Compound	Symmetry	System	Method	Remark	Calculated band gap [eV]	experiment
lithium zinc phosphide (LiZnP)	F-43m, cubic	start: r²SCAN	GW (G₀W₀@r2SCAN)	-	2.1	band gap = 2.04 eV (direct)
SnGe2O6	C2	-	r²SCAN	-	3.3	-
beta-Ga<sub>2</sub>O<sub>3</sub>	C2/m, monoclinic	-	r²SCAN	-	2.9	band gap = 4.9 eV (direct)
aragonite-type BNdO<sub>3</sub>	-	-	r²SCAN	4f levels left out	5.2	-
yttrium sulfide (YS<sub>2</sub>)	C2/m, monoclinic	-	HSE	-	2.9	-
K2Cu2ThTe4	C2/m	-	DD-r2SCANH with spin-orbit coupling	-	1.2	-
ordered InAs<sub>0.75</sub>P<sub>0.25</sub>	P-43m, cubic	-	HSE06 with spin-orbit coupling	-	0.6	-
Ca<sub>3</sub>O<sub>12</sub>Si<sub>3</sub>Y<sub>2</sub>	Ia-3d, cubic	-	HSE	-	5.7	-
CuInS<sub>4</sub>Sn thiospinel	Imma, orthorhombic	-	DD-r2SCANH with spin-orbit coupling	-	1.3	CuInS4Sn (alloy, Fd-3m): band gap = 1.52 eV (UV-vis-NIR spectroscopy)
Ag<sub>7</sub>Cd<sub>16</sub>Ga<sub>8</sub>NaS<sub>32</sub>	Cm, monoclinic	-	r2SCANh	-	2.3	-
Bi2SeS2	Pnma	-	HSE	-	1.6	-
Er-Rh-Sn compound ErRhSn	P-62m, hexagonal	non-spin-polarized	r²SCAN	4f levels left out	0.0	-
Ca<sub>2</sub>Ga<sub>2</sub>O<sub>2</sub>Se<sub>3</sub>	Pnma, orthorhombic	-	HSE	-	3.0	-
Cs<sub>3</sub>FTe	Pm-3m, cubic	-	HSE	-	3.2	-
Cu2SBr	I-42d	-	HSE06+D3	-	0.0	-
BrCl<sub>2</sub>K<sub>3</sub>	P-3m1, trigonal	-	an optimally tuned hybrid with spin-orbit coupling	-	8.1	-
ordered Cd<sub>0.25</sub>Zn<sub>0.75</sub>Se	P-43m, cubic	-	DD-r2SCANH with spin-orbit coupling	-	2.4	Cd0.25Zn0.75Se (alloy, F-43m): band gap = 2.46 eV (film, 15 K, photoluminescence)
yttrium tungsten nitride (YWN<sub>3</sub>)	C2/c, monoclinic	-	G0W0 with spin-orbit coupling	-	3.5	-
Fe-Co-Al compound Fe<sub>3</sub>Co<sub>4</sub>Al	Im-3m, cubic	-	r²SCAN	-	0.0	-
Sr7PbNb16O32	Cm	-	r2SCANh	-	1.2	-
titanium tantalum carbide (TiTa<sub>3</sub>C<sub>4</sub>)	Cmmm, orthorhombic	-	r²SCAN	-	0.0	-
CdGeRb<sub>2</sub>Te<sub>4</sub>	I-42m, tetragonal	-	HSE	-	1.4	-
Cd<sub>3</sub>SeTe<sub>2</sub>	Cc, monoclinic	-	HSE06+D3	-	1.6	-
B<sub>6</sub>Ba<sub>2</sub>MgO<sub>12</sub>	R-3, rhombohedral	-	r²SCAN	-	6.1	optical gap = 6.97 eV (single crystal, UV transmission cut-off)
zinc-blende BeS	F-43m	-	DD-r2SCANH	-	4.8	band gap = 5.5 eV
MnSn2O6	Pbcn	-	HSE	-	3.4	-
bismuth palladium oxide (Bi<sub>2</sub>PdO<sub>4</sub>)	P4/ncc, tetragonal	-	G0W0 with spin-orbit coupling	-	1.2	-
BaZn2	Imma	-	r2SCAN+rVV10	-	0.0	-
sodium uranium titanium oxide (Na<sub>2</sub>UTiO<sub>6</sub>)	P2<sub>1</sub>/c, monoclinic	-	HSE	-	3.7	-
barium bismuth oxide (BaBi<sub>2</sub>O<sub>4</sub>)	C2/m, monoclinic	-	HSE	-	3.7	-
Ag2Al2TeSe3	C2	-	HSE	-	2.2	-
YBi15Nb16O64	P1	-	HSE	-	3.8	-